DFT results

WMoSe4 in P-6m2, neutral Se self-interstitial (Se_i), 24-atom simulation cell | HSE03 (remark: doubtful: the step to a band edge, which was taken from another method's bands, may not hold here) | calculated maximum bandgap in the neighbourhood of the Fermi energy: 0.447 eV | calculated energy separation between the highest filled and lowest empty states: 0.063 eV [experiment: Mo0.5W0.5Se2 (monolayer, P63/mmc): optical gap 1.65 eV (monolayer, 12 K, photoluminescence)]
rock-salt MgSe in Fm-3m, neutral Se vacancy, 32-atom cell | HSE06@PBE | calculated maximum bandgap in the neighbourhood of the Fermi energy: 1.159 eV | calculated energy separation between the highest filled and lowest empty states: 1.159 eV [experiment: undoped MgSe (zinc blende, F-43m): band gap 4.05 eV (300 K)]
ScInAlN3 in P3m1, neutral N vacancy (next to 3 Al and 3 Sc), 24-atom cell | HSE03 | calculated maximum bandgap in the neighbourhood of the Fermi energy: 1.234 eV | calculated energy separation between the highest filled and lowest empty states: 0.000 eV
CdCl2 in R-3m | HSE06 hybrid DFT | calculated maximum bandgap in the neighbourhood of the Fermi energy: 4.952 eV | calculated energy separation between the highest filled and lowest empty states: 4.952 eV [experiment: band gap 6.4 eV (single crystal, near-normal-incidence reflectance)]
PbSiO3 in Pm-3m, neutral antisite Si on the Pb sublattice (Si_Pb), 40-atom simulation cell | DFT (PBEsol) | calculated maximum bandgap in the neighbourhood of the Fermi energy: 1.592 eV | calculated energy separation between the highest filled and lowest empty states: 1.592 eV
InAl4Sb5 in Cm | HSE06 hybrid DFT | calculated maximum bandgap in the neighbourhood of the Fermi energy: 1.534 eV | calculated energy separation between the highest filled and lowest empty states: 1.534 eV
NaLiTaNbO6 in R3, neutral missing Nb atom (V_Nb), 40-atom simulation cell | DFT (PBEsol) | calculated maximum bandgap in the neighbourhood of the Fermi energy: 3.083 eV | calculated energy separation between the highest filled and lowest empty states: 0.069 eV
In2GaAl2As5 in Cm | HSE06 hybrid DFT | calculated maximum bandgap in the neighbourhood of the Fermi energy: 1.018 eV | calculated energy separation between the highest filled and lowest empty states: 1.018 eV
Mo2SSe2Te in P3m1, neutral antisite Te on the Se sublattice (Te_Se) (site 1 of 2), 24-atom simulation cell | HSE06@PBE | calculated maximum bandgap in the neighbourhood of the Fermi energy: 0.969 eV | calculated energy separation between the highest filled and lowest empty states: 0.969 eV
Zn2SeS in P3m1, Mg substituting for Zn (next to 3 S and 1 Se), 1 in 16 | DFT (PBEsol) | calculated maximum bandgap in the neighbourhood of the Fermi energy: 1.488 eV | calculated energy separation between the highest filled and lowest empty states: 1.488 eV
MgSc2GeO6 in P2_1/c, P-for-O substitution (P_O) (site 1 of 3), 1-in-24 replacement | HSE06 hybrid DFT (remark: doubtful) | calculated maximum bandgap in the neighbourhood of the Fermi energy: 2.140 eV
ScAl5N6 in R3, neutral missing N atom (V_N) (site 2 of 4), 24-atom simulation cell | HSE06 hybrid DFT | calculated maximum bandgap in the neighbourhood of the Fermi energy: 1.521 eV | calculated energy separation between the highest filled and lowest empty states: 0.581 eV | net spin magnetisation per cell: 0.999 μ_B | max. atomic spin moment m_s: 0.277 μ_B
Pb2ZrTiO6 in Pm, neutral missing O atom (V_O) (next to 2 Zr), 30-atom simulation cell | B3LYP | calculated maximum bandgap in the neighbourhood of the Fermi energy: 1.776 eV | calculated energy separation between the highest filled and lowest empty states: 1.768 eV
Mg3Zn2O5 in R-3m | PBE+D3(BJ) | calculated maximum bandgap in the neighbourhood of the Fermi energy: 2.562 eV | calculated energy separation between the highest filled and lowest empty states: 2.562 eV
willemite-II Si3N4 | HSE06+D3(BJ) | calculated maximum bandgap in the neighbourhood of the Fermi energy: 5.488 eV | calculated energy separation between the highest filled and lowest empty states: 5.488 eV [experiment: Si3N4 (amorphous): band gap 5.0 eV (approximate value)]
Sb2FeGaO6 in R3 | HSEsol | calculated maximum bandgap in the neighbourhood of the Fermi energy: 2.854 eV | calculated energy separation between the highest filled and lowest empty states: 2.854 eV | max. atomic spin moment m_s: 4.181 μ_B